First-principles data

tetragonal BaSrCuO$_2$Se (space group I4/mmm, no. 139), under biaxial strain of +1% in the (001) plane by r2SCAN (remark: without LO-TO splitting) → highest Γ-point phonon frequency 444 1/cm
tetragonal MnOsAl (space group P4/nmm, no. 129), +2% [100] uniaxial strain, lateral dimensions fixed by PBEsol (remark: without LO-TO splitting) → highest Γ-point phonon frequency 372 1/cm
monoclinic PtSSe (space group C2/m, no. 12) by rVV10 (remark: without LO-TO splitting) → highest Γ-point phonon frequency 308 1/cm
rhombohedral SrRh$_2$Zn (space group R$\bar{3}$m, no. 166) by optPBE-vdW (remark: without LO-TO splitting) → highest Γ-point phonon frequency 228 1/cm
AuF2 (space group Cmce), +1% uniaxial strain along [001] by rVV10 (remark: without LO-TO splitting) → highest Γ-point phonon frequency 453 1/cm
orthorhombic Mo$_2$RhPt (space group Pmmm, no. 47) by PET-OMat-S (machine-learned potential) (remark: without LO-TO splitting) → highest Γ-point phonon frequency 212 1/cm
tetragonal Zn$_2$SnO$_4$ (space group I$\bar{4}$2m, no. 121) by r2SCAN (remark: without LO-TO splitting) → highest Γ-point phonon frequency 677 1/cm; vs measured: Zn2SnO4 (inverse spinel, Fd-3m): highest zone-centre phonon = 667 cm⁻¹ (ceramic, 300 K, Raman spectroscopy)
monoclinic Fr$_2$Cs$_3$NaH$_6$ (space group Cm, no. 8) by HISS (remark: without LO-TO splitting) → highest Γ-point phonon frequency 786 1/cm
tetragonal Na$_2$CsNbO$_4$ (space group I$\bar{4}$2m, no. 121), under biaxial strain of -3% in the (001) plane by r2SCAN+D3(BJ) (remark: without LO-TO splitting) → highest Γ-point phonon frequency 825 1/cm
rhombohedral Sn$_5$C$_3$ (space group R3m, no. 160) by PBEsol (remark: without LO-TO splitting) → highest Γ-point phonon frequency 1056 1/cm
orthorhombic Li$_2$GeSe$_3$ (space group Imm2, no. 44), under biaxial strain of +1% in the (001) plane by r2SCAN (remark: without LO-TO splitting) → highest Γ-point phonon frequency 356 1/cm
triclinic CsSiS$_3$ (space group P$\bar{1}$, no. 2), +0.75% uniaxial strain parallel to [100] by r2SCAN (remark: without LO-TO splitting) → highest Γ-point phonon frequency 558 1/cm
trigonal ZrMn$_2$O$_6$ (space group P$\bar{3}$1m, no. 162), at p = 10 GPa by r2SCAN (remark: not the ground state; without LO-TO splitting) → highest Γ-point phonon frequency 810 1/cm
Ni2Cu3 (space group R-3m) by MACE-MPA-0 (machine-learned potential) (remark: without LO-TO splitting) → highest Γ-point phonon frequency 251 1/cm
Mn3Ge (space group Fm-3m) by HISS (remark: without LO-TO splitting) → highest Γ-point phonon frequency 214 1/cm
CaCd2ZnTe4 (space group R3m) by HISS (remark: without LO-TO splitting) → highest Γ-point phonon frequency 228 1/cm
rhombohedral HgZn$_4$S$_3$Se$_2$ (space group R3m, no. 160) by PET-OMAD-S (machine-learned potential) (remark: without LO-TO splitting) → highest Γ-point phonon frequency 329 1/cm
SrZrN2 (space group P4/nmm) by r2SCAN (remark: without LO-TO splitting) → highest Γ-point phonon frequency 741 1/cm
tetragonal Y$_2$ZrP$_3$ (space group I4/mmm, no. 139), under biaxial strain of -1% in the (001) plane by HSE06 (remark: without LO-TO splitting) → highest Γ-point phonon frequency 336 1/cm
rhombohedral Sr$_3$Bi$_2$ (space group R$\bar{3}$, no. 148) by PBEsol (remark: without LO-TO splitting) → highest Γ-point phonon frequency 137 1/cm
rhombohedral V$_3$InO$_6$ (space group R3, no. 146) by PBEsol (remark: without LO-TO splitting) → highest Γ-point phonon frequency 546 1/cm
rhombohedral Mg$_2$Cd$_3$Se$_3$Te$_2$ (space group R3m, no. 160), -3.6% [0001] uniaxial strain, lateral dimensions fixed by PBEsol (remark: without LO-TO splitting) → highest Γ-point phonon frequency 321 1/cm
orthorhombic HfRhNiCu (space group Pmmm, no. 47), under biaxial strain of +1.6% in the (001) plane, other dimensions fixed by r2SCAN (remark: without LO-TO splitting) → highest Γ-point phonon frequency 226 1/cm
orthorhombic AlB$_4$N$_5$ (space group Imm2, no. 44) by r2SCAN (remark: without LO-TO splitting) → highest Γ-point phonon frequency 1163 1/cm